Computed values

DFT (r2SCAN) run on MgZnSn2As4 in Pc finished: lowest zone-center optical phonon frequency (negative if imaginary) = 47.53 cm-1
DFT-LDA run on Hf₄AsGaN₂ in P6̄m2, hexagonal, on the lattice of Hf4AuGaN2 finished: near-Fermi-level density of states (DOS, window half-width ≈ 0.2 eV) = 0.373 states/eV per atom
DFT (r2SCAN) run on Ti₂SiGe₃ in P3m1, trigonal, on the lattice of Sn2SiGe3 finished: calculated bandgap energy = 0.50 eV
DFT (r2SCAN) run on RuAl₂ in Pnma, orthorhombic finished: transverse acoustic velocity vT in polycrystalline form = 3.917 km s⁻¹, ΘD (elastic) = 540.9 K [measured: RuAl2 (orthorhombic TiSi2 type, Fddd): Debye temperature 520 K (ceramic, from elastic constants, ultrasonic pulse echo)]